Computed values

Within r²SCAN, YCuSn in P63mc is found to have a K0 of 84 GPa.
Within r2SCAN+rVV10, Eu2SiN3 in Cmce is found to have a density ρ of 7.51 g/cm3, an energy relative to the most stable decomposition products of -148 meV/atom, a cohesive energy of the solid of 5.51 eV atom⁻¹ and a density of states at the Fermi level of 0.92 per eV per atom.
Within r2SCAN+rVV10, Rb3AsSe4 in Pnma is found to have a density ρ of 3.97 g/cm3, an energy relative to the most stable decomposition products of -36 meV/atom and a cohesive energy of the solid of 3.03 eV atom⁻¹.
Within r2SCAN+rVV10, Mn2TaAs2F3 in Cm is found to have a calculated lowest direct bandgap of 0.44 eV.
Within r2SCAN+U, Ba2MnPoO6 in Fm-3m is found to have a density ρ of 7.43 g/cm3 and an energy relative to the most stable decomposition products of 26 meV/atom.
Within r²SCAN, ScRuSi in Pnma is found to have a magnetic moment per atom of 0.00 Bohr magnetons per atom.
Fe4BeP in I422 was studied in GGA-PBE, where its maximum magnetic moment on an individual atom equals 2.05 μ_B, its saturation magnetic polarisation Js equals 1.46 T, its absolute spin polarisation at the Fermi level equals 43 % and its energy gain of the FM state over the most stable alternative spin configuration equals 86 meV per magnetic atom.
Experimentally, MnGeO3 (Pbca) has a volume of 12.20 Å³/atom (diffraction). Within PBE+U, ilmenite-type MnGeO3 in R-3 is found to have a cell volume per atom of 10.9 A^3/atom.
Hf3AlC2 MAX phase in P63/mmc was studied in r²SCAN, where its magnetic moment per atom equals 0.00 Bohr magnetons per atom.
Within HSE, RbBeP in Cmcm is found to have a calculated energy gap of 1.49 eV.
LiBiMo2O8 in I-4 was studied in r2SCAN+rVV10, where its density ρ equals 5.92 g/cm3, its energy relative to the most stable decomposition products equals -1 meV/atom and its cohesive energy of the solid equals 5.31 eV atom⁻¹.
Within r2SCAN+U, K5Mo11O31 in P1 (remark: the magnetic order is undecided) is found to have a magnetic moment per atom of 0.05 Bohr magnetons per atom.
Be2BCN in R3m was studied in HSE, where its formation enthalpy equals -0.65 eV atom⁻¹.
Within r²SCAN, CuGaO(PO4) in C2/m is found to have a density ρ of 4.37 g/cm3, an energy relative to the most stable decomposition products of 21 meV/atom and a cohesive energy of the solid of 4.94 eV atom⁻¹.
Tm3In in Pm-3m was studied in r²SCAN, where its cell volume per atom equals 27.0 A^3/atom.
Within r²SCAN, Th6AuGe2 in I4/mcm is found to have a magnetic moment per atom of 0.00 Bohr magnetons per atom.